DFT results

When Ge (Fd-3m) is measured, the volume is 22.63 Å³/atom (diffraction). According to CHGNet 0.3.0 (machine-learned potential), Ge (space group Cmcm, #63) has a volume per atom of 25.8 Å³ per atom.